rhombohedral F1 Si1 Sr1 (space group #166) | DFT-HSE06 | bulk modulus B: 64 GPa
cubic Mo1 Nb2 Ta1 (space group #225), lattice fixed to that of Nb2WMo | DFT-PBEsol | bulk modulus B: 238 GPa
monoclinic Au2 Ga2 Ni3 (space group #12), lattice fixed to that of Pd3Au2Ga2 | DFT-PBEsol | bulk modulus B: 74 GPa
Ba2SH2 (space group I4/mmm) | PET-MAD-S 1.6 (machine-learned potential) | bulk modulus B: 40 GPa
cubic Co2 Ge1 V1 (space group #225) | DFT-r2SCAN | bulk modulus B: 221 GPa
rhombohedral Co4 Ir3 (space group #160) | DFT-PBEsol | bulk modulus B: 286 GPa
cubic Mn3 Sn1 (space group #221) | DFT-PBEsol (remark: not the ground state) | bulk modulus B: 123 GPa [lab value: Mn3 Sn1 (hexagonal kagome, antiferromagnetic, P63/mmc): bulk modulus = 64.5 GPa (single crystal, 300 K, resonant ultrasound spectroscopy)]
rhombohedral potassium hexafluoroiridate(V) (space group #166) | SevenNet-0 (machine-learned potential) | bulk modulus B: 16 GPa
cubic Co4 Fe1 Pt1 (space group #216), lattice fixed to that of NbCo4Pt | DFT-r2SCAN | bulk modulus B: 166 GPa
tetragonal In1 W3 (space group #123) | DFT-PBEsol | bulk modulus B: 209 GPa
monoclinic Bi3 In3 Se1 Te5 (space group #8) | DFT-r2SCAN | bulk modulus B: 21 GPa
tetragonal N5 Y4 Zr1 (space group #87) | DFT-PBEsol | bulk modulus B: 190 GPa
cubic Ag1 La2 Si1 (space group #225) | DFT-HSE06 | bulk modulus B: 61 GPa
CrFe5Ni (space group R3m) | MEAM (force field) | bulk modulus B: 179 GPa
rhombohedral Bi1 O6 Pb3 (space group #148) | SevenNet-l3i5 (machine-learned potential) | bulk modulus B: 80 GPa
hexagonal Au3 Ba1 Cu2 (space group #191) | DFT-PBEsol | bulk modulus B: 100 GPa